First-principles data

When unstrained LaGaO3 (R-3c) is measured, the volume is 11.91 Å³/atom (diffraction). GGA-PBE predicts that rhombohedral LaGaO3 (space group R-3c, No. 167) (+2.4% (0001) biaxial strain) has a volume per atom of 12.6 Å3/atom.
GGA-PBE predicts that Li2InN (space group Cmcm) has a volume per atom of 13.6 Å3/atom.
CHGNet 0.3.0 (machine-learned potential) gives WNi (space group P4/mmm, No. 123) (-1.6% (001) biaxial strain) a volume per atom of 13.1 Å3/atom.
r²SCAN gives ordered Cd0.5Zn0.5Se (space group P-4m2, No. 115) a volume per atom of 25.5 Å3/atom.
GGA-PBE predicts that ordered CdS0.6Se0.2Te0.2 (space group Imm2, No. 44) (at a pressure of 8 GPa) has a volume per atom of 25.3 Å3/atom.
When ZnTe (F-43m) is measured, the volume is 28.22 Å³/atom (diffraction). r²SCAN gives ZnTe (space group P6422, No. 181) a volume per atom of 25.7 Å3/atom.
GGA-PBEsol predicts that scheelite-type NaReO4 (+1.2% (001) biaxial strain) has a volume per atom of 14.1 Å3/atom.
Experiment gives unstrained OsSi (P213) a volume of 13.22 Å³/atom (diffraction). r²SCAN predicts that FeSi-type OsSi (space group P213, No. 198) (+1% (111) biaxial strain) has a volume per atom of 13.7 Å3/atom.
GGA-PBEsol gives Zr3C2N (space group P63/mcm, No. 193) a volume per atom of 12.4 Å3/atom.
LDA gives ZrVSiN (space group R3m, No. 160) a volume per atom of 12.9 Å3/atom.
LDA predicts that KScTi2O6 (space group Pmm2) has a volume per atom of 11.9 Å3/atom.
GGA-PBE gives L12 Pd3Fe a volume per atom of 14.7 Å3/atom.
CHGNet 0.3.0+D3(BJ) (machine-learned potential) predicts that ordered Sc0.25In0.5Ga0.25N (space group Cmmm, No. 65) has a volume per atom of 11.6 Å3/atom.
r2SCAN+D3(BJ) gives MoSnSi (space group P3212) (-3% biaxial strain in the (0001) plane) a volume per atom of 15.5 Å3/atom.
SevenNet-l3i5 (machine-learned potential) predicts that TaNbO5 (space group P21/m, No. 11) (+1.2% (001) biaxial strain) has a volume per atom of 14.5 Å3/atom.
SevenNet-l3i5 (machine-learned potential) gives La2PbHfO6 (space group R-3, No. 148) a volume per atom of 16.7 Å3/atom.
PET-MAD-S 1.6 (machine-learned potential) gives HfZrTiN3 (space group P3m1, No. 156) (+1.2% (0001) biaxial strain) a volume per atom of 11.3 Å3/atom.
In experiments on unstrained MnSi (P213), the volume is 11.84 Å³/atom (diffraction). MACE-MPA-0 (machine-learned potential) predicts that B20 MnSi (uniaxial [110] strain of -1.2%) has a volume per atom of 11.7 Å3/atom.
Experiment gives HfSiO4 (I41/amd) a volume of 10.73 Å³/atom (diffraction). GGA-PBEsol predicts that HfSiO4 (space group F-43m, No. 216) has a volume per atom of 23.4 Å3/atom.
SevenNet-0 (machine-learned potential) predicts that BeLu2P2S (space group P-6m2, No. 187) has a volume per atom of 23.4 Å3/atom.
MACE-MPA-0 (machine-learned potential) gives PbSn (space group R-3m) (+1.5% biaxial strain in the (10-10) plane) a volume per atom of 30.2 Å3/atom.
MACE-MPA-0 (machine-learned potential) gives In2AlGaAs4 (space group P3m1) (at 6 GPa) a volume per atom of 24.4 Å3/atom.
PET-OMAD-S (machine-learned potential) gives Al3Nb3N8 (space group P-6) (at 15 GPa) a volume per atom of 12.6 Å3/atom.
As measured, unstrained ZnS (P63mc) has a volume of 19.81 Å³/atom (diffraction). rev-vdW-DF2 gives wurtzite ZnS (space group P63mc, No. 186) (uniaxial [0001] strain of +0.75%) a volume per atom of 20.1 Å3/atom.